Calculated properties

RbCaVCl6 (P312); GGA-PBEsol; net magnetization 0.22 μB/atom
La$_{2}$Pd$_{6}$B (R$\bar{3}$m, no. 166); GGA-PBEsol; lowest ω$_{opt}$(Γ) (< 0 if imaginary) 69.45 cm⁻¹
calcium orthostannate (Pbam, no. 55), $\mathrm{Au_{Sn}}$ defect, 1/4 substitution; GGA-PBEsol (remark: doubtful); computed largest energy gap near the Fermi level 0.662 eV [expt.: undoped Ca2SnO4 (Pbam): band gap = 5.05 eV]
Mn$_{2}$CoSn (F$\bar{4}$3m, no. 216), $\mathrm{Ni_{Mn}}$ defect (next to 4 Co and 4 Mn), 1/16 substitution; GGA-PBEsol (remark: doubtful: the cells may be in different spin or electronic states, so their differences needn't come from the stated change); density of states within about 0.4 eV of the Fermi energy 0.964 states/eV per atom; spin polarization P close to the Fermi level 22.11 %; total spin moment m$_{s}$ of the cell 23.5 μB; largest local magnetic moment (spin contribution) 3.008 μB
In2Ga3Al2P7 (R3m), Ge substituting for Al (site 1 of 2), 16.7% Ge; TPSSh; largest local magnetic moment (spin contribution) 0.126 μB
NaSr$_{2}$Ta$_{3}$O$_{9}$ (P$\bar{3}$m1, no. 164); HSEsol; density of states within about 0.4 eV of the Fermi energy 0.165 states/eV per atom
La$_{3}$Zn$_{2}$Ga (Cmmm, no. 65); r²SCAN; volume 26.7 Å³ per atom
Cs$_{5}$AuO$_{2}$Se (P4/mmm, no. 123), $\mathrm{Pb_{Au}}$ defect, 1/4 substitution; DSH; computed largest energy gap near the Fermi level 2.160 eV; computed gap between the highest occupied and lowest unoccupied levels 2.160 eV; total spin moment m$_{s}$ of the cell 1 μB; largest local magnetic moment (spin contribution) 0.176 μB
Ti6Bi2P, (10-10) film, about 12 Å thick (on the ordered crystal's own axes); r²SCAN (remark: doubtful: the average over energy may be far from the value at the Fermi level itself, and can even change the other way); density of states within about 0.2 eV of the Fermi energy 0.758 states/eV per atom
SrCuMnGe$_{2}$ (I$\bar{4}$m2, no. 119), (100) facet, thickness t = 6.3 Å; HISS (remark: doubtful); E$_{vac}$ − E$_{F}$ 3.69 eV
W$_{5}$Mo$_{4}$ (C2/m, no. 12); GGA-PBEsol; density of states within about 0.2 eV of the Fermi energy 0.511 states/eV per atom
Fe$_{3}$Co$_{2}$Ni (P3m1, no. 156); PET-OMat-S (machine-learned potential) (remark: not the ground state); arithmetic mean of the Voigt and Reuss shear moduli 67.97 GPa; modulus of elasticity (Hill average) 174.3 GPa; second-order elastic constant C$_{11}$ 264.1 GPa; second-order elastic constant C$_{12}$ 88.87 GPa; second-order elastic constant C$_{13}$ 45.97 GPa; second-order elastic constant C$_{33}$ 310.2 GPa
orthorhombic beryllium silicon nitride, $\mathrm{Co_{Be}}$ defect, 1/8 substitution; HISS; computed largest energy gap near the Fermi level 5.555 eV; computed gap between the highest occupied and lowest unoccupied levels 5.555 eV; total spin moment m$_{s}$ of the cell 3 μB; largest local magnetic moment (spin contribution) 2.491 μB
CrPt$_{2}$ (Fmmm, no. 69), $\mathrm{Cr_{Pt}}$[0] defect, Cr-rich case, periodic cell with 36 atoms; r2SCAN+rVV10 (remark: doubtful: it includes the strain energy of another functional's geometry); formation energy E$_{f}$ -0.06 eV
antiferrodistortive strontium titanate, $\mathrm{As_{Ti}}$ defect, 1/8 substitution; HSE; computed largest energy gap near the Fermi level 3.425 eV; computed gap between the highest occupied and lowest unoccupied levels 0.000 eV [expt.: SrTiO3 (perovskite, I4/mcm): band gap = 3.25 eV (single crystal, 8 K, time-gated photoluminescence)]
inverse spinel nickel cobaltite (Imma, no. 74), $\mathrm{Mn_{Co}}$ defect (6-fold site), 1/8 substitution; r²SCAN; density of states within about 0.4 eV of the Fermi energy 0.349 states/eV per atom; spin polarization P close to the Fermi level 32.68 %; total spin moment m$_{s}$ of the cell 20 μB; largest local magnetic moment (spin contribution) 2.757 μB
Ga$_{2}$Se$_{5}$ (I4/m, no. 87), $\mathrm{Sn_{Ga}}$ defect, 1/8 substitution; LDA (remark: doubtful: it includes the strain energy of another functional's geometry); ΔE$_{sub}$ 1.33 eV
Pd$_{2}$PtSn$_{4}$ (C2/m, no. 12); GGA-PBEsol; length of lattice vector a 7.360 Å; lattice parameter b 4.255 Å; unit cell dimension c 9.644 Å; density 10.04 g/cc; mean nearest-neighbor separation 2.701 Å; average distance from Pt to its 8 nearest neighbors 2.755 Å
SrSnF$_{6}$ (Fm$\bar{3}$m, no. 225), (001) facet, thickness t = 8.7 Å; HISS+SOC; computed energy gap 8.86 eV
MgPtCu$_{4}$ (F$\bar{4}$3m, no. 216), $\mathrm{Ag_{Mg}}$ defect, 1/4 substitution; r2SCAN+SOC; density of states within about 0.4 eV of the Fermi energy 0.348 states/eV per atom
Pd$_{4}$CuIn (C2/m, no. 12), (110) facet, thickness t = 10.4 Å; v2-sregTM; computed energy gap 0.00 eV
CaZnGa$_{3}$ (I4mm, no. 107), (100) facet, thickness t = 8.3 Å; HSE; computed energy gap 0.00 eV
CsRb$_{2}$LaF$_{6}$ (C2/m, no. 12), (010) facet, thickness t = 7.0 Å; vdW-DF3-opt1 (remark: doubtful: it includes the strain energy of another functional's geometry); E$_{surf}$ 0.22 J/m²
scandium digermanide (C2/c, no. 15), $\mathrm{V_{Ge}}$[0] defect (site 2 of 3), 48 atoms per supercell; r²SCAN; mean outward displacement of first-shell atoms from the defect site 0.013 Å; displacement d$_{max}$ of the most displaced host atom 0.053 Å